Relaxed structures from a DFT study of Rh on Ge's site in GeO2 (P42/mnm)

They can include metastable forms and reference structures, such as a clean host or a free molecule. Learned potentials proposed many of the starting structures, and made any amorphous part.

A periodic cell (Ge31O64Rh, charge -1), relaxed in r2SCAN with forces of up to 0.28 eV/Å left:
96
Lattice="0 8.8233 -5.7402 8.8233 0 -5.7402 -8.8233 0 -5.7402" pbc="T T T"
O 0.89 7.932 -15.676
O -1.359 7.468 -14.34
O 0.856 3.558 -12.922
O -0.861 5.269 -12.913
Ge -2.208 6.616 -12.917
Ge 2.208 6.616 -12.914
O -3.557 7.963 -12.912
O 0.861 7.962 -12.899
O 5.265 7.967 -12.921
O -1.35 3.062 -11.482
Ge -0.003 4.402 -11.481
O -3.066 5.758 -11.482
O 1.349 5.752 -11.482
O -5.764 7.476 -11.481
O -1.352 7.474 -11.482
O 3.071 7.475 -11.482
Ge -4.423 8.822 -11.482
O -0.861 5.269 -10.051
Ge 2.208 6.616 -10.051
O -3.557 7.963 -10.051
O 0.861 7.962 -10.065
Ge -2.197 2.198 -10.036
Ge 2.21 2.211 -10.047
O -3.553 3.553 -10.048
O 0.856 3.557 -10.042
O 5.268 3.555 -10.047
O -5.271 5.273 -10.048
O 3.554 5.271 -10.048
Ge -6.627 6.627 -10.037
Ge -2.208 6.616 -10.047
Ge 6.612 6.614 -10.045
O 5.265 7.967 -10.042
O -0.89 0.894 -9.936
Ge -0.001 0.001 -8.596
O -3.088 1.363 -8.597
O 1.358 1.358 -8.6
O 5.736 1.363 -8.626
O -5.754 3.071 -8.615
O -1.364 3.09 -8.597
O 3.069 3.071 -8.61
O 7.46 3.089 -8.626
Ge -4.412 4.413 -8.612
Ge 0 4.413 -8.612
Ge 4.411 4.413 -8.611
O -7.462 5.736 -8.597
O 1.363 5.736 -8.626
O -3.07 5.754 -8.614
O 5.753 5.754 -8.609
O -5.737 7.463 -8.597
O -1.359 7.467 -8.623
O 3.086 7.462 -8.626
O 0.889 7.932 -7.287
O -5.266 0.859 -7.182
O -0.862 0.863 -7.159
O 3.556 0.863 -7.173
Ge -6.613 2.212 -7.177
Ge -2.209 2.209 -7.174
Ge 2.207 2.209 -7.177
Ge 6.626 2.198 -7.186
O -3.555 3.554 -7.176
O 0.86 3.556 -7.173
O 5.27 3.553 -7.175
O -5.27 5.271 -7.176
O -0.856 5.268 -7.181
O 3.553 5.273 -7.175
Ge -2.211 6.613 -7.177
Ge 2.196 6.628 -7.186
Ge -0.001 0.001 -5.742
Ge 4.421 0.003 -5.741
O 5.763 1.349 -5.741
O -7.42 1.403 -5.742
O -3.072 1.35 -5.742
O 1.35 1.351 -5.742
O -5.744 3.082 -5.741
O -1.351 3.073 -5.742
O 3.066 3.068 -5.742
Ge -4.412 4.413 -5.741
Ge 0.002 4.423 -5.741
Ge 4.411 4.413 -5.741
O -3.08 5.744 -5.741
O 1.349 5.763 -5.741
O -1.405 7.422 -5.742
O -5.266 0.859 -4.302
O -0.862 0.863 -4.325
O 3.555 0.863 -4.311
Ge -2.209 2.21 -4.31
Ge 2.207 2.209 -4.307
O 0.86 3.556 -4.31
O -0.858 5.268 -4.302
Ge -4.412 0.001 -2.872
Ge -0.001 0.001 -2.888
Ge 4.411 0.001 -2.872
O 1.358 1.359 -2.883
Ge -0.001 4.413 -2.872
O -0.891 0.893 -1.547
Rh -0.001 0.001 0

A periodic cell (Ge31O64Rh, charge +1, atomic moments summing to 1.9 μB), relaxed in r2SCAN with forces of up to 0.17 eV/Å left:
96
Lattice="0 8.8233 -5.7402 8.8233 0 -5.7402 -8.8233 0 -5.7402" pbc="T T T"
O 0.867 7.956 -15.727
O -1.348 7.477 -14.35
O 0.858 3.546 -12.916
O -0.859 5.268 -12.917
Ge -2.206 6.618 -12.909
Ge 2.21 6.614 -12.912
O -3.557 7.965 -12.916
O 0.864 7.959 -12.899
O 5.278 7.966 -12.916
O -1.339 3.05 -11.482
Ge 0.001 4.414 -11.482
O -3.067 5.758 -11.482
O 1.351 5.752 -11.482
O -5.776 7.486 -11.482
O -1.348 7.478 -11.482
O 3.072 7.473 -11.482
Ge -2.206 6.618 -10.054
Ge 2.21 6.613 -10.052
O 0.864 7.959 -10.065
O -0.868 0.869 -9.986
Ge -2.232 2.232 -10.044
Ge 2.225 2.227 -10.024
O 0.857 3.545 -10.047
O -3.559 3.559 -10.048
O 5.267 3.557 -10.048
O -5.266 5.267 -10.049
O -0.859 5.268 -10.047
O 3.556 5.269 -10.048
Ge -6.593 6.593 -10.044
Ge 6.597 6.598 -10.024
O -3.558 7.965 -10.047
O 5.278 7.966 -10.047
Ge -0.001 0.001 -8.554
O 1.347 1.348 -8.61
O -3.066 1.351 -8.609
O -5.754 3.071 -8.625
O -1.351 3.067 -8.609
O 3.069 3.071 -8.599
Ge -4.412 4.413 -8.609
Ge 0 4.412 -8.612
Ge 4.411 4.413 -8.614
O -7.474 5.759 -8.61
O -3.07 5.755 -8.625
O 1.35 5.758 -8.614
O 5.753 5.755 -8.599
O -5.758 7.475 -8.61
O -1.348 7.477 -8.614
O 3.065 7.474 -8.614
O -5.279 0.86 -7.176
O -0.865 0.866 -7.158
O 3.557 0.86 -7.176
Ge -6.598 2.227 -7.199
Ge -2.212 2.212 -7.172
Ge 2.205 2.207 -7.169
Ge 6.592 2.232 -7.179
O -3.557 3.557 -7.175
O 0.858 3.558 -7.176
O 5.265 3.559 -7.175
O -5.268 5.269 -7.176
O -0.858 5.281 -7.177
O 3.558 5.267 -7.175
Ge -2.227 6.598 -7.199
Ge 2.231 6.593 -7.18
O 0.867 7.956 -7.236
Ge -4.411 0.003 -5.742
Ge -0.001 0.001 -5.742
Ge 4.41 -0.001 -5.742
O 1.347 1.348 -5.742
O 5.774 1.339 -5.741
O -7.461 1.364 -5.742
O -3.073 1.353 -5.742
O -5.764 3.061 -5.741
O -1.353 3.074 -5.742
O 3.066 3.067 -5.742
Ge -4.412 4.413 -5.742
Ge -0.002 4.412 -5.742
Ge 4.411 4.412 -5.742
O -3.061 5.764 -5.742
O 1.338 5.776 -5.742
O -1.363 7.462 -5.742
O -5.279 0.86 -4.307
O -0.865 0.866 -4.325
O 3.556 0.86 -4.307
Ge -2.211 2.212 -4.312
Ge 2.205 2.207 -4.314
O 0.858 3.558 -4.307
O -0.859 5.28 -4.307
Ge -4.412 0.001 -2.871
Ge 0 0.001 -2.929
Ge 4.411 0.001 -2.872
O 1.347 1.348 -2.873
O -3.066 1.351 -2.874
O -1.351 3.066 -2.874
Ge -0.001 4.412 -2.871
O -0.868 0.869 -1.497
Rh -0.001 0.002 -0.001

A periodic cell (Ge31O64Rh, atomic moments summing to 1 μB), relaxed in r2SCAN with forces of up to 0.21 eV/Å left:
96
Lattice="0 8.8233 -5.7402 8.8233 0 -5.7402 -8.8233 0 -5.7402" pbc="T T T"
O 0.882 7.941 -15.7
O -1.354 7.472 -14.342
O 0.856 3.548 -12.917
O -0.86 5.268 -12.915
Ge -2.207 6.617 -12.912
Ge 2.209 6.615 -12.913
O -3.557 7.965 -12.915
O 0.862 7.961 -12.9
O 5.275 7.968 -12.918
O -1.346 3.057 -11.482
Ge -0.002 4.408 -11.482
O -3.067 5.758 -11.482
O 1.35 5.752 -11.482
O -5.769 7.48 -11.482
O -1.35 7.476 -11.482
O 3.072 7.474 -11.482
Ge -2.208 6.617 -10.051
Ge 2.208 6.615 -10.051
O 0.862 7.962 -10.063
O -0.882 0.883 -9.962
Ge -2.214 2.214 -10.04
Ge 2.215 2.216 -10.032
O 0.855 3.547 -10.046
O -3.556 3.556 -10.048
O 5.267 3.557 -10.049
O -5.269 5.27 -10.048
O -0.86 5.268 -10.049
O 3.555 5.269 -10.049
Ge -6.612 6.612 -10.039
Ge 6.607 6.608 -10.032
O -3.557 7.965 -10.049
O 5.275 7.968 -10.046
Ge 0 0 -8.58
O -3.079 1.358 -8.603
O 1.353 1.354 -8.602
O 5.744 1.359 -8.622
O -5.754 3.071 -8.619
O -1.358 3.08 -8.602
O 3.069 3.071 -8.604
O 7.465 3.08 -8.622
Ge -4.412 4.413 -8.611
Ge 0 4.413 -8.612
Ge 4.411 4.413 -8.612
O -7.466 5.745 -8.602
O 1.357 5.746 -8.621
O -3.07 5.754 -8.619
O 5.753 5.754 -8.604
O -5.745 7.467 -8.602
O -1.354 7.472 -8.621
O 3.077 7.468 -8.621
O 0.88 7.943 -7.261
O -5.277 0.858 -7.178
O -0.863 0.864 -7.161
O 3.556 0.861 -7.175
Ge -6.608 2.217 -7.192
Ge -2.21 2.21 -7.173
Ge 2.206 2.208 -7.172
Ge 6.61 2.213 -7.184
O -3.557 3.556 -7.174
O 0.859 3.557 -7.174
O 5.268 3.555 -7.175
O -5.268 5.269 -7.174
O -0.856 5.278 -7.178
O 3.555 5.27 -7.175
Ge -2.216 6.609 -7.191
Ge 2.212 6.612 -7.183
Ge -4.417 0 -5.742
Ge -0.001 0.001 -5.742
Ge 4.416 0.002 -5.742
Rh 8.823 0.001 -5.74
O 1.349 1.349 -5.741
O 5.767 1.345 -5.742
O -7.453 1.371 -5.742
O -3.073 1.351 -5.742
O -5.76 3.065 -5.741
O -1.351 3.074 -5.742
O 3.065 3.067 -5.742
Ge -4.412 4.413 -5.742
Ge 0.001 4.417 -5.742
Ge 4.411 4.413 -5.742
O -3.064 5.76 -5.741
O 1.345 5.768 -5.741
O -1.371 7.454 -5.742
O -5.276 0.857 -4.306
O -0.863 0.864 -4.324
O 3.556 0.861 -4.309
Ge -2.21 2.21 -4.311
Ge 2.206 2.208 -4.311
O 0.858 3.557 -4.309
O -0.857 5.277 -4.306
Ge -4.412 0.001 -2.871
Ge -0.001 0.002 -2.904
Ge 4.411 0.001 -2.872
O 1.353 1.354 -2.881
Ge -0.001 4.413 -2.871
O -0.882 0.883 -1.523

A periodic cell (Ge77O156Rh, charge -1), relaxed in r2SCAN:
234
Lattice="0 13.235 2.8701 -13.235 0 2.8701 8.8233 4.4117 11.4803" pbc="T T T"
Rh 0 0 0.002
O -5.273 0.859 1.435
Ge -2.192 2.193 1.445
O -0.859 5.274 1.435
O -0.885 0.887 1.539
O -7.477 1.349 2.871
O -11.833 1.4 2.869
O -3.09 1.365 2.889
O 1.36 1.359 2.882
O -10.149 3.087 2.87
O -5.759 3.064 2.872
O -1.365 3.091 2.889
Ge -8.82 4.415 2.87
Ge -4.408 4.409 2.87
Ge -0.005 4.414 2.874
O -7.474 5.761 2.87
O -3.064 5.759 2.872
O 1.348 5.761 2.872
O -5.76 7.475 2.87
O -1.349 7.478 2.871
Ge -4.415 8.82 2.87
Ge 0.002 8.832 2.87
O -3.086 10.149 2.87
O -1.402 11.835 2.871
O -9.668 0.862 4.313
Ge -11.022 2.213 4.306
Ge -6.62 2.206 4.306
Ge -2.207 2.206 4.311
Ge 2.208 2.208 4.305
O -12.374 3.566 4.314
O -7.957 3.561 4.308
O -3.557 3.557 4.311
O 0.86 3.559 4.309
O -9.675 5.28 4.307
O -5.272 5.273 4.303
O -0.856 5.279 4.311
Ge -11.031 6.618 4.305
Ge -6.621 6.62 4.305
Ge -2.206 6.62 4.306
Ge 2.203 6.621 4.305
O -7.968 7.967 4.306
O -3.561 7.957 4.309
O 0.858 7.963 4.305
O -9.685 9.685 4.303
O -5.28 9.676 4.307
O -0.861 9.669 4.314
Ge -6.619 11.031 4.305
Ge -2.214 11.022 4.307
O -3.567 12.374 4.314
O 0.886 12.348 4.409
O -10.163 3.073 5.743
O -5.76 3.065 5.742
O -1.348 3.069 5.745
O 3.066 3.066 5.74
Ge -8.824 4.415 5.74
Ge -4.414 4.415 5.738
Ge 0.001 4.414 5.741
O -7.477 5.762 5.74
O -3.065 5.76 5.741
O 1.347 5.761 5.741
O -10.172 7.479 5.74
O -5.762 7.477 5.74
O -1.348 7.476 5.744
O 3.063 7.477 5.74
Ge -8.831 8.831 5.74
Ge -4.415 8.823 5.74
Ge 0.004 8.823 5.744
O -11.89 10.175 5.74
O -7.479 10.172 5.74
O -3.073 10.163 5.744
O -10.176 11.891 5.74
O -5.761 11.888 5.742
Ge -8.832 13.234 5.74
Ge -4.414 13.24 5.744
O 1.365 10.145 5.759
O -1.36 11.876 5.753
Ge 0 13.235 5.758
Ge -6.619 2.206 7.177
Ge -2.206 2.206 7.175
O -7.964 3.556 7.175
O -3.554 3.554 7.169
O 0.86 3.555 7.175
O 5.265 3.553 7.171
O -9.682 5.275 7.175
O -5.274 5.274 7.169
O -0.857 5.272 7.176
O 3.546 5.268 7.17
Ge -6.623 6.622 7.174
Ge -2.206 6.619 7.176
Ge 2.206 6.617 7.176
O -7.97 7.969 7.173
O -3.556 7.964 7.175
O 0.856 7.957 7.181
O -9.686 9.686 7.176
O -5.274 9.683 7.175
O -0.859 9.677 7.181
O 3.556 9.679 7.183
Ge -11.043 11.043 7.183
Ge -6.621 11.032 7.175
Ge -2.207 11.028 7.176
Ge 2.207 11.028 7.181
O -7.963 12.377 7.175
O -3.559 12.375 7.18
O 0.86 12.374 7.2
O -5.279 14.091 7.181
O -0.86 14.095 7.2
O -5.761 3.063 8.606
O -1.343 3.063 8.605
O 3.064 3.064 8.607
Ge -8.824 4.414 8.608
Ge -4.413 4.413 8.6
Ge 0.002 4.412 8.609
Ge 4.411 4.416 8.607
O -7.481 5.763 8.604
O -3.063 5.761 8.605
O 1.349 5.759 8.61
O 5.734 5.777 8.592
O -5.763 7.481 8.604
O -1.346 7.477 8.611
O 3.065 7.474 8.61
Ge -8.829 8.829 8.609
Ge -4.413 8.825 8.608
Ge 0.002 8.822 8.613
Ge 4.417 8.818 8.612
O -7.477 10.173 8.61
O -3.066 10.17 8.61
O 1.351 10.166 8.617
O -10.145 11.87 8.629
O -5.761 11.888 8.611
O -1.349 11.886 8.616
O 3.069 11.884 8.617
Ge -8.823 13.231 8.614
Ge -4.414 13.235 8.612
Ge 0.001 13.234 8.62
Ge 4.412 13.233 8.612
O -7.476 14.583 8.614
O -3.069 14.584 8.616
O 1.349 14.584 8.615
O -3.552 3.552 10.021
O 0.867 3.556 10.04
O -5.272 5.273 10.021
O -0.852 5.271 10.041
O 3.552 5.269 10.046
Ge -6.619 6.619 10.04
Ge -2.204 6.619 10.044
Ge 2.209 6.615 10.046
Ge 6.631 6.604 10.038
O -7.968 7.968 10.038
O -3.553 7.97 10.04
O 0.863 7.964 10.046
O 5.274 7.961 10.045
O -5.267 9.69 10.04
O -0.855 9.683 10.046
O 3.558 9.678 10.048
Ge -6.617 11.029 10.045
Ge -2.205 11.028 10.044
Ge 2.211 11.025 10.047
O -3.555 12.375 10.045
O 5.271 12.372 10.046
O -5.272 14.092 10.046
O 3.552 14.091 10.046
Ge 2.207 15.441 10.044
O -7.958 12.379 10.051
O 0.862 12.373 10.052
O -9.677 14.094 10.05
O -0.857 14.093 10.051
Ge -4.412 4.412 11.463
Ge 0.002 4.407 11.477
Ge 4.421 4.413 11.481
O -3.052 5.771 11.468
O 1.349 5.759 11.479
O 5.764 5.756 11.481
O -5.777 7.502 11.462
O -1.339 7.484 11.476
O 3.067 7.475 11.48
O 7.478 7.472 11.481
Ge -4.416 8.824 11.477
Ge 0.003 8.823 11.48
Ge 4.42 8.816 11.481
O -7.474 10.17 11.48
O -3.063 10.171 11.477
O 1.351 10.17 11.481
O 5.761 10.168 11.48
O -5.759 11.886 11.48
O -1.347 11.887 11.48
O 3.066 11.885 11.481
Ge -4.412 13.233 11.48
Ge 0.003 13.232 11.483
Ge 4.412 13.232 11.48
O -7.477 14.581 11.481
O -3.063 14.578 11.475
O 1.348 14.582 11.479
O 5.752 14.574 11.477
O -5.297 5.298 12.812
O -0.844 5.273 12.907
Ge -2.198 6.625 12.914
Ge 2.207 6.616 12.916
O -3.55 7.978 12.907
O 0.868 7.971 12.914
O 5.274 7.962 12.917
O -5.269 9.684 12.916
O -0.851 9.69 12.912
O 3.556 9.68 12.915
Ge -6.615 11.026 12.916
Ge -2.206 11.027 12.914
Ge 2.209 11.027 12.915
Ge 6.619 11.029 12.916
O -3.555 12.368 12.91
O 0.861 12.374 12.918
O 5.264 12.367 12.914
O -5.271 14.088 12.911
O -0.855 14.09 12.91
O 3.545 14.086 12.912
O 7.963 14.08 12.907
Ge -6.619 15.439 12.915
Ge -2.205 15.441 12.91
Ge 2.208 15.441 12.914
Ge 6.61 15.433 12.915
O 5.257 16.785 12.907
O -3.063 10.169 14.35
O -5.759 11.886 14.349
O -1.348 11.888 14.349
Ge -4.407 13.233 14.347
O -3.046 14.556 14.332
O 1.347 14.583 14.349
O -5.772 16.288 14.338
O -1.321 16.282 14.332
O 3.065 16.298 14.35
Ge -4.414 8.815 14.351
Ge -0.003 13.238 14.351
O -3.527 16.76 15.682
O -3.553 12.373 15.786
Ge -2.22 15.454 15.776
O 0.862 16.788 15.786

A periodic cell (Ge77O156Rh, charge +1, atomic moments summing to 1.9 μB), relaxed in r2SCAN:
234
Lattice="0 13.235 2.8701 -13.235 0 2.8701 8.8233 4.4117 11.4803" pbc="T T T"
Rh 0 0 0
O -5.264 0.861 1.435
Ge -2.233 2.234 1.438
O -0.861 5.264 1.434
O -0.866 0.866 1.489
O -7.476 1.347 2.868
O -3.062 1.347 2.869
O 1.347 1.347 2.871
O -11.875 1.36 2.87
O -10.174 3.061 2.87
O -5.759 3.065 2.868
O -1.347 3.061 2.869
Ge -8.818 4.417 2.87
Ge -4.417 4.418 2.87
Ge 0.001 4.413 2.872
O -7.475 5.76 2.87
O -3.064 5.759 2.867
O 1.346 5.76 2.869
O -5.76 7.476 2.87
O -1.347 7.477 2.868
Ge -4.417 8.818 2.87
Ge -0.002 8.82 2.87
O -3.061 10.174 2.87
O -1.36 11.875 2.87
O -9.692 0.857 4.303
Ge -11.008 2.226 4.326
Ge -6.617 2.206 4.303
Ge -2.211 2.21 4.31
Ge 2.207 2.206 4.315
O -12.378 3.543 4.304
O -7.968 3.55 4.304
O -3.554 3.554 4.298
O 0.858 3.551 4.305
O -9.684 5.266 4.305
O -5.271 5.271 4.302
O -0.858 5.269 4.304
Ge -11.027 6.617 4.307
Ge -6.616 6.615 4.304
Ge -2.206 6.617 4.303
Ge 2.208 6.616 4.306
O -7.961 7.961 4.304
O -3.55 7.969 4.304
O 0.861 7.972 4.304
O -9.674 9.674 4.311
O -5.266 9.684 4.305
O -0.857 9.692 4.303
Ge -6.617 11.027 4.307
Ge -2.227 11.009 4.327
O -3.544 12.377 4.304
O 0.866 12.37 4.359
O -5.76 3.064 5.736
O -1.348 3.065 5.741
O 3.066 3.064 5.744
Ge -8.816 4.418 5.741
Ge -4.41 4.411 5.732
Ge 0.001 4.412 5.741
O -7.474 5.761 5.739
O -3.064 5.76 5.735
O 1.347 5.761 5.739
O -10.17 7.476 5.741
O -5.761 7.475 5.739
O -1.347 7.479 5.735
O 3.065 7.478 5.74
Ge -8.81 8.81 5.742
Ge -4.418 8.816 5.741
Ge -0.001 8.822 5.742
O -11.898 10.188 5.74
O -7.476 10.17 5.741
O 1.346 10.174 5.739
O -10.188 11.898 5.74
O -5.76 11.888 5.74
O -1.347 11.889 5.74
Ge -8.819 13.237 5.74
Ge -4.414 13.234 5.743
O -10.166 3.069 5.752
O -3.069 10.166 5.752
Ge 0 13.236 5.798
Ge -6.618 2.205 7.17
Ge -2.206 2.206 7.175
O -7.963 3.555 7.175
O -3.552 3.552 7.165
O 0.86 3.554 7.176
O 5.273 3.555 7.176
O -9.68 5.271 7.175
O -5.269 5.269 7.165
O -0.857 5.272 7.174
O 3.556 5.271 7.176
Ge -6.614 6.614 7.175
Ge -2.205 6.619 7.17
Ge 2.206 6.618 7.175
O -7.96 7.96 7.178
O -3.554 7.963 7.175
O 0.859 7.967 7.175
O -9.674 9.674 7.172
O -5.27 9.68 7.175
O -0.857 9.685 7.175
O 3.553 9.682 7.171
Ge -11.002 11.001 7.178
Ge -6.616 11.027 7.176
Ge -2.205 11.029 7.185
Ge 2.209 11.025 7.179
O -7.972 12.374 7.174
O -3.551 12.377 7.175
O 0.86 12.374 7.199
O -5.27 14.093 7.174
O -0.862 14.097 7.198
O -5.758 3.064 8.604
O -1.346 3.064 8.61
O 3.067 3.064 8.615
Ge -8.822 4.413 8.61
Ge -4.41 4.411 8.588
Ge 0.001 4.412 8.609
Ge 4.41 4.411 8.609
O -7.476 5.76 8.609
O -3.063 5.758 8.603
O 1.349 5.759 8.611
O 5.763 5.758 8.611
O -5.76 7.476 8.609
O -1.348 7.477 8.607
O 3.066 7.477 8.61
Ge -8.817 8.817 8.613
Ge -4.412 8.823 8.61
Ge 0 8.824 8.611
Ge 4.405 8.83 8.607
O -7.478 10.17 8.61
O -3.064 10.17 8.614
O 1.348 10.171 8.611
O -10.175 11.889 8.609
O -5.761 11.888 8.61
O -1.348 11.889 8.617
O 3.064 11.887 8.611
Ge -8.821 13.236 8.612
Ge -4.413 13.234 8.612
Ge -0.001 13.236 8.632
Ge 4.41 13.234 8.611
O -7.479 14.582 8.606
O -3.066 14.583 8.611
O 1.347 14.583 8.617
O -3.55 3.55 10.022
O 0.858 3.554 10.046
O -5.272 5.273 10.022
O -0.86 5.269 10.045
O 3.56 5.273 10.047
Ge -6.621 6.621 10.041
Ge -2.206 6.617 10.035
Ge 2.205 6.62 10.044
Ge 6.59 6.645 10.043
O -7.965 7.965 10.049
O -3.555 7.962 10.046
O 0.859 7.966 10.046
O 5.262 7.973 10.049
O -5.271 9.68 10.046
O -0.857 9.684 10.046
O 3.549 9.687 10.043
Ge -6.618 11.029 10.046
Ge 2.203 11.033 10.046
O -7.967 12.375 10.045
O -3.555 12.375 10.047
O 5.268 12.376 10.046
O -9.685 14.092 10.045
O -5.272 14.092 10.045
O 3.552 14.092 10.046
Ge -2.207 11.028 10.051
O 0.857 12.377 10.056
O -0.859 14.095 10.055
Ge 2.207 15.442 10.051
Ge -4.412 4.411 11.422
Ge 0.002 4.413 11.478
Ge 4.407 4.41 11.481
O 5.777 5.749 11.481
O -3.064 5.758 11.48
O 1.348 5.758 11.481
O -5.758 7.473 11.482
O -1.343 7.481 11.469
O 3.065 7.477 11.48
O 7.486 7.459 11.481
Ge -4.411 8.825 11.479
Ge 0.006 8.831 11.479
Ge 4.398 8.837 11.479
O -7.477 10.169 11.481
O -3.064 10.167 11.485
O 1.349 10.172 11.482
O 5.758 10.171 11.48
O -5.759 11.886 11.481
O -1.348 11.887 11.485
O 3.063 11.886 11.482
Ge -4.412 13.234 11.48
Ge -0.001 13.236 11.488
Ge 4.404 13.229 11.479
O -7.477 14.583 11.477
O -3.064 14.582 11.48
O 1.348 14.583 11.485
O 5.754 14.578 11.469
O -5.277 5.277 12.861
O -0.867 5.269 12.917
Ge -2.185 6.638 12.894
Ge 2.206 6.62 12.914
O -3.554 7.954 12.918
O 0.854 7.963 12.915
O 5.262 7.973 12.91
O -5.273 9.675 12.917
O -0.861 9.678 12.917
O 3.549 9.686 12.916
Ge -6.62 11.03 12.915
Ge -2.206 11.03 12.918
Ge 2.204 11.031 12.916
Ge 6.616 11.03 12.914
O -3.554 12.377 12.917
O 0.859 12.376 12.918
O 5.272 12.381 12.915
O -5.27 14.096 12.916
O -0.857 14.092 12.922
O 3.557 14.096 12.917
O 7.966 14.104 12.917
Ge -6.618 15.441 12.905
Ge -2.201 15.437 12.911
Ge 2.205 15.441 12.918
Ge 6.596 15.42 12.894
O 5.28 16.789 12.918
Ge -4.412 13.234 14.348
Ge -4.409 8.827 14.351
O -3.064 10.17 14.353
O -5.758 11.887 14.351
O -1.347 11.888 14.353
Ge 0.006 13.229 14.351
O -3.064 14.585 14.351
O 1.347 14.582 14.353
O -5.759 16.299 14.35
O -1.35 16.3 14.351
O 3.065 16.299 14.353
O -3.546 16.781 15.731
O -3.551 12.383 15.786
Ge -2.178 15.413 15.782
O 0.852 16.786 15.786
